formula & symmetry & case & measured & method & remark & result \\
\hline
ScPO$_{4}$ (100) surface & I-4 & 5.7 Å thick film & bulk ScPO4 (I41/amd): optical gap 7.5 eV (powder, exciton peak in VUV luminescence excitation spectrum) & r2SCAN & - & calculated band gap E$_{g}$ 5.41 eV \\
LuAuSn & F-43m & - & volume 23.58 Å³/atom (diffraction) & PET-OMAD-S (machine-learned potential) & - & V/N 23.6 Å³ per atom \\
fluorite-type AuGa$_{2}$ & - & - & - & PET-OMat-S (machine-learned potential) & - & enthalpy of formation -0.25 eV atom⁻¹ \\
ordered Sc$_{2}$Se$_{0.5}$S$_{2.5}$ & - & neutral $\mathrm{V_{S}}$ defect (site 3 of 5) in a sheet, calculated in a cell of 30 atoms & - & PBE & - & vertical height h between the lowest and highest atoms 6.433 Å; average outward relaxation of the first-neighbor shell around the defect 0.089 Å; maximum host-atom displacement 2.150 Å \\
zinc-blende FeN & F-43m & - & volume 9.99 Å³/atom (diffraction) & SevenNet-0 (machine-learned potential) & - & V/N 9.5 Å³ per atom \\
yttrium scandium indium nitride YScInN$_{3}$ & P3m1 & - & - & PBEsol & - & enthalpy of formation -1.21 eV atom⁻¹ \\
BaAg2SnS4 & I222 & (010) surface, 7.1 Å film & - & WC & - & calculated E$_{g}$ (direct) 1.665 eV \\
ordered WS$_{1.5}$Te$_{0.5}$ & P3m1 & $\mathrm{P_{S}}$ defect (site 3 of 3), 1-in-12 replacement & - & PBE+D3(BJ) & - & cell parameter a 3.244 Å; unit cell dimension c 12.36 Å; average nearest-neighbor distance at the 3-coordinate dopant site 2.438 Å; relative change in volume per atom -0.676 % \\
BiSbSeTe$_{2}$ & - & neutral $\mathrm{V_{Te}}$ defect (next to 2 Bi and 1 Sb) in a sheet, calculated in a cell of 20 atoms & - & HSE06@PBE & doubtful & ionization potential 4.84 eV \\
ordered Ge$_{1.5}$Si$_{1.5}$N$_{4}$ & Pm & neutral $\mathrm{V_{N}}$ defect (site 6 of 8), 28 atoms per supercell, pure elements as reference & - & PBEsol & doubtful & E$_{form}$ 4.46 eV \\
HfSnGe2O8 & I-4m2 & - & - & MACE-MPA-0 (machine-learned potential) & - & enthalpy of formation -2.20 eV atom⁻¹ \\
titanium nickel germanide TiNiGe & Pnma & neutral $\mathrm{H_{i}}$ defect, calculated in a cell of 24 atoms & - & LDA & doubtful & net spin magnetisation per cell 0.002 μ_B; largest single-site spin moment (m$_{max}$) 0.000 μ_B \\
tin germanide SnGe$_{2}$ & C2/m & - & - & PBEsol & - & V/N 26.5 Å³ per atom \\
Si & - & neutral $\mathrm{Si_{i}}$ defect, calculated in a cell of 54 atoms & - & PBE & doubtful & net spin magnetisation per cell 0.441 μ_B; largest single-site spin moment (m$_{max}$) 0.048 μ_B \\
C40 NbSi$_{2}$ (0001) surface & P6$_{2}$22 & 6.6 Å thick film & bulk NbSi2 (P6222): band gap 0 eV (a metal, no gap) & PBEsol & - & calculated band gap E$_{g}$ 0.00 eV \\
B1 CsCl (110) surface & - & 12.2 Å thick film & - & PBEsol+D3(BJ) & - & electron affinity χ 1.22 eV \\
MgO & Fm-3m & (001) surface, 6.3 Å film & surface energy 1.15 J/m² ((001) face, extrapolated to 0 K) & PW91 & - & surface energy γ 0.91 J/m² \\
B20 PtAl & P213 & (001) surface, 9.7 Å film & - & SevenNet-0 (machine-learned potential) & - & surface energy γ 0.99 J/m² \\
zinc-blende BP & F-43m & (110) surface, 11.2 Å film & - & r2SCAN & - & electron affinity χ 5.27 eV \\
Zr4C3N & R-3m & S substituting for N, 1 in 4 & - & PBE & - & cell parameter a 3.344 Å; unit cell dimension c 32.72 Å; average nearest-neighbor distance at the 6-coordinate dopant site 2.510 Å; relative change in volume per atom 2.813 % \\
lithium strontium titanium hydride LiSrTiH$_{6}$ & F-43m & neutral $\mathrm{V_{Li}}$ defect, 36 atoms per supercell, pure elements as reference & - & PET-OMat-S+D3(BJ) (machine-learned potential) & - & E$_{form}$ 2.49 eV \\
tantalum germanide TaGe$_{2}$ & Fddd & (001) face, 4.4 Å thick film & - & PBEsol & - & surface energy γ 1.72 J/m² \\
2H beta-GaSe & - & two-dimensional (2D) nanosheet, 2-layer slab & - & PET-MAD-S 1.6+D3(BJ) (machine-learned potential) & - & cleaving energy 0.31 J/m² \\
magnesium copper arsenide MgCuAs & P4/nmm & (001) face, 18.7 Å thick film & - & rev-vdW-DF2 & - & density of electronic states g(E) within roughly 0.2 eV on either side of the Fermi level 0.081 states/eV per atom \\